Calculated properties

## scandium bismuth iron oxide (ScBi2FeO6) [R3, no. 146]
PET-OMat-S (machine-learned potential) results
volume: 13.5 Å³ per atom

## HfWO5 [I4mm]
LDA results
remark: doubtful
hole mass (harmonic mean over directions): 1.548 m_e

## lead cadmium telluride (Pb5CdTe6) [C2/m, no. 12], uniaxial strain ε = +1% along [100]
GGA-PBEsol results
longest distance from Cd to its first shell of neighbours: 3.089 Å
mean transverse strain: -0.348 %

## Ge7Mo4Si [Pm, no. 6], (001) biaxial strain, ε = -0.5%
PET-OMAD-S (machine-learned potential) results
energy relative to the unstrained cell: 0.847 meV/atom
mean in-plane stress, positive in tension: -1.794 GPa

## half-Heusler NiMnSb [F-43m]
r²SCAN+rVV10 results
density of states within about 0.2 eV of the Fermi level: 0.293 states/eV per atom
mean Fermi velocity: 7.618 10⁵ m/s
spin polarisation near the Fermi level: 54.63 %
largest spin moment on one atom: 3.957 μB
experiment: ordered moment = 3.85 μB (for Mn, XMCD sum rules)

## C3NTi2W2 [Fmm2, no. 42]
GGA-PBE results
density: 10.11 g/cm³
mean distance to the nearest neighbour: 2.167 Å
lattice constant a: 5.597 Å
lattice constant b: 5.868 Å
lattice constant c: 10.27 Å
mean distance from the Ti site to its 6 nearest neighbours: 2.227 Å

## Al3As2GaPSb [Amm2, no. 38]
PET-OMat-S (machine-learned potential) results
formation energy: -0.37 eV per atom

## tantalum niobium sulfide (TaNb3S8) [P2/m, no. 10], (001) biaxial strain, ε = -2%
GFN1-xTB (tight binding) results
density of states within about 0.4 eV of the Fermi level: 0.835 states/eV per atom